Calculated properties

InY2AlN4 in P3m1 (P3m1 order with 20% unlike pairs) was studied in MACE-MPA-0 (machine-learned potential), where its volume per atom equals 16.0 Å^3/atom.
Within r2SCAN+rVV10, SnPtS2Se2 in P2/m is found to have a volume per atom of 22.7 Å^3/atom.
CdHgTe2 in P-4m2 was studied in PBE, where its volume per atom equals 36.6 Å^3/atom.
Within PBEsol, CuTlF4 in R-3m is found to have a volume per atom of 12.9 Å^3/atom.
LiNiO2 in C2/m (+4.5% biaxial strain in the (100) plane) was studied in PBEsol, where its volume per atom equals 8.7 Å^3/atom.
ordered CoAgIn1.5Al1.5 in Pm ((001) biaxial strain, ε = -3%) was studied in vdW-DF-C09, where its volume per atom equals 17.3 Å^3/atom.
Cs2NaSbCl6 double perovskite in Fm-3m was studied in r2SCAN, where its volume per atom equals 31.2 Å^3/atom.
Cd2Sn2SeTe3 in P4/mmm was studied in PBE, where its volume per atom equals 29.5 Å^3/atom.
Cu2BiBr in P-6m2 was studied in PBE, where its volume per atom equals 21.3 Å^3/atom.
Within r2SCAN, nickeline (nickel arsenide) in P6_3/mmc ((10-10) biaxial strain, ε = +2%) is found to have a volume per atom of 14.3 Å^3/atom. In the lab, unstrained NiAs (P63/mmc) shows a volume of 14.07 Å³/atom (diffraction).
Within LDA, AgTaO3 (silver tantalate) in R-3c is found to have a volume per atom of 11.7 Å^3/atom. Experiment gives AgTaO3 (R3c) a volume of 12.10 Å³/atom (diffraction).
Within PET-OMAD-S (machine-learned potential), Ga4NP2As in Amm2 (P = 8 GPa) is found to have a volume per atom of 16.9 Å^3/atom.
NaCl-type zirconium monoarsenide was studied in rVV10, where its volume per atom equals 21.0 Å^3/atom. As measured, ZrAs (P63/mmc) has a volume of 20.16 Å³/atom (diffraction).
Within PBEsol, Al2NP in R-3m (+1.5% strain applied along the [1-100] axis) is found to have a volume per atom of 11.9 Å^3/atom.
Within GFN1-xTB (tight binding), Pb5SnSe6 in P2/m ((010) biaxial strain, ε = -0.8%) is found to have a volume per atom of 25.1 Å^3/atom.
CaZn3O4 in Amm2 ((010) biaxial strain, ε = +2%) was studied in MACE-MPA-0+D3(BJ) (machine-learned potential), where its volume per atom equals 14.1 Å^3/atom.
Within LDA, rock-salt VN in Fm-3m is found to have a volume per atom of 8.3 Å^3/atom. Experiment gives it a volume of 8.79 Å³/atom (diffraction).
Within PET-OMAD-S (machine-learned potential), HfTaNb2N4 in P2/m is found to have a volume per atom of 10.7 Å^3/atom.
cubic potassium cobalt fluoride was studied in MACE-MPA-0 (machine-learned potential), where its volume per atom equals 14.3 Å^3/atom. Measurements on KCoF3 (Pm-3m) find a volume of 13.49 Å³/atom (diffraction).
Ti3IrSi4 in Pm was studied in LDA, where its volume per atom equals 13.8 Å^3/atom.
Ag2CO3 (silver carbonate) in C2/m was studied in vdW-DF-cx, where its volume per atom equals 12.5 Å^3/atom. In the lab, Ag2CO3 (P21/m) shows a volume of 12.57 Å³/atom (diffraction).
Within r2SCAN+rVV10, LiSr2ReO6 in P4/mmm (P4/mmm chemical order, 67% hetero-pairs) is found to have a volume per atom of 12.0 Å^3/atom.
Within LDA, rock-salt indium nitride in Fm-3m is found to have a volume per atom of 12.4 Å^3/atom. In experiments on InN (P63mc), the volume is 15.39 Å³/atom (diffraction).
CuO in F-43m was studied in PBE, where its volume per atom equals 11.7 Å^3/atom. In experiments on CuO (C2/c), the volume is 9.85 Å³/atom (diffraction).
Hf3NbSe8 in Pm-3m (P = 4.5 GPa) was studied in PBEsol, where its volume per atom equals 21.3 Å^3/atom.
Within SevenNet-l3i5 (machine-learned potential), Sn3N4 (tin nitride) in P31c (-1.2% strain applied along the [1-100] axis) is found to have a volume per atom of 17.5 Å^3/atom.
CuInPI in I2_12_12_1 ((100) biaxial strain, ε = +3%) was studied in PET-OMat-S (machine-learned potential), where its volume per atom equals 28.3 Å^3/atom.
Within PBE, rock-salt yttrium arsenide in Fm-3m is found to have a volume per atom of 24.7 Å^3/atom. Experimentally, YAs (Fm-3m) has a volume of 24.21 Å³/atom (diffraction).
Within PBE, Ru3Ir in Imm2 ((100) biaxial strain, ε = -0.8%) is found to have a volume per atom of 13.8 Å^3/atom.
Within PET-OMat-S (machine-learned potential), monoclinic cobalt diantimonide ((001) biaxial strain, ε = +2%) is found to have a volume per atom of 20.9 Å^3/atom.
Within rigid-ion Morse (force field), Ni4ZnO5 in Immm ((001) biaxial strain, ε = +1%) is found to have a volume per atom of 9.3 Å^3/atom.
ordered Y2Hf0.5Zr0.5O5 in Amm2 was studied in SevenNet-0 (machine-learned potential), where its volume per atom equals 16.0 Å^3/atom.